Calculated properties

## TiCuAl in No. 63
DFT-PBE results
density ρ: 5.21 g/cc
formation energy with respect to competing phases: 15 meV/atom
crystal binding energy relative to isolated atoms: 4.41 eV per atom
electronic DOS g(EF): 0.66 per eV per atom

## Sr2BN2I in R-3m
r²SCAN+rVV10 results
net spin moment: 0.0 μ_B/atom

## Y2Tc3NiP4 in No. 115
r²SCAN+rVV10 results
remark: the magnetic order is undecided
net spin moment: 0.0 μ_B/atom

## spinel MgSc2Se4, gap: G0W0, wavelength: 480, thickness: 500
r²SCAN+rVV10 with independent particles and G0W0's gap results
polarization-dependent absorption edge shift: 0.00 eV
α(480 nm): 0.00 per μm
theoretical maximum solar cell efficiency for a film 500 nm thick: 4.0 %
independent-particle electronic dielectric constant: 5.91

## KMn4Sb3 in No. 123, transition: Néel
PBE force theorem, mean field results
mean-field Néel temperature from the magnetic force theorem: 578 K

## ScTiFe2 in Fm-3m
DFT-r2SCAN results
max. atomic moment: 2.44 μB
μ_0M_s: 0.40 T
abs(P(EF)): 60 %

## LiAlO2 in No. 129
DFT-r2SCAN results
net spin moment: 0.0 μ_B/atom

## ScHf2V2F15 in No. 161
r²SCAN+U results
V/N: 16 A^3/atom

## RhSbO4 in No. 109
DD-r²SCANH with spin-orbit coupling results
calculated band gap: 2.1 eV

## EuRuRhP2 in No. 119
DFT-r2SCAN results
net spin moment: 1.4 μ_B/atom

## MgSO3·5H2O in P1
the RPA on the volume (on PBEsol's orbitals) results
volume in the random-phase approximation: 8.53 A^3/atom

## Sn3Ir2Te3 in R-3
DFT-HSE06 results
calculated minimum vertical gap between the valence and conduction bands: 0.60 eV

## LiAl(PO4)(OH) in No. 2
r²SCAN+rVV10 results
net spin moment: 0.0 μ_B/atom

## Mn2CoRh in Fm-3m
DFT-r2SCAN results
crystal binding energy relative to isolated atoms: 4.38 eV per atom

## Eu2NBr in No. 166
DFT-r2SCAN results
formation energy per atom: -1.6 eV per atom

## TlScHfS4 in No. 36
r²SCAN+rVV10 results
bulk modulus: 66 GPa

## V2O3F in No. 63
r²SCAN+U results
max. atomic moment: 1.45 μB
μ_0M_s: 0.00 T
magnetic energy difference ΔE = E_other − EFM (lowest-energy other order): -2 meV per magnetic atom

## MoP2O8 in No. 8
the learned potential PET-MAD, at its own relaxed structure and not DFT's results
equilibrium volume predicted by a machine-learned interatomic potential: 13.97 A^3/atom
E_f (MLIP energies, MLIP-relaxed geometries): -2.124 eV per atom
MLIP energy above competing phases (MLIP-relaxed structures): 48 meV/atom

## ReTcO4 in No. 13
DFT-r2SCAN results
elastic shear modulus: 159 GPa
Young's modulus: 400 GPa

## Y2Os2Al2B in No. 139
DFT-r2SCAN results
formation energy per atom: -0.6 eV per atom

## orthorhombic BaCl2
r²SCAN+rVV10 results
V/N: 29 A^3/atom
measured: volume = 29.24 Å³/atom (diffraction)

## HfZrTi2Al2 in P-6m2, compare: mixture
BEEF-vdW results
energy of formation ΔEf at the BEEF-vdW level: -0.324 eV per atom
σ(ΔEf) over the BEEF-vdW ensemble: 0.018 eV per atom
uncertainty in the energy above the competing-phase mixture: 9 meV/atom
proportion of ensemble members predicting it to be more stable than the competing-phase mixture: 0.0 %

## VICl2 in No. 2
r²SCAN+U results
net spin moment: 0.0 μ_B/atom

## Zr6PbBi in No. 115
DFT-r2SCAN results
V/N: 23 A^3/atom

## Ta3Fe2SiC3 in No. 123
DFT-r2SCAN results
V/N: 11 A^3/atom

## AgCuF5 in No. 2
DFT-HSE06 results
calculated minimum vertical gap between the valence and conduction bands: 2.15 eV

## Li2NiN in No. 191
DFT-r2SCAN results
V/N: 11 A^3/atom

## ZnIn2S4 in No. 36
DFT-PBE results
net spin moment: 0.0 μ_B/atom

## CrVSiN4 in No. 74
DFT-r2SCAN results
elastic shear modulus: 167 GPa
Young's modulus: 420 GPa

## LuFeCo in No. 74
DFT-r2SCAN results
net spin moment: 1.1 μ_B/atom

## CdSiP2 in No. 26
DFT-r2SCAN results
density ρ: 3.94 g/cc
crystal binding energy relative to isolated atoms: 3.36 eV per atom
measured: CdSiP2 (chalcopyrite, I-42d): density = 4 g/cm³

## KNaCuAs in Amm2
DFT-r2SCAN results
calculated band gap: 0.9 eV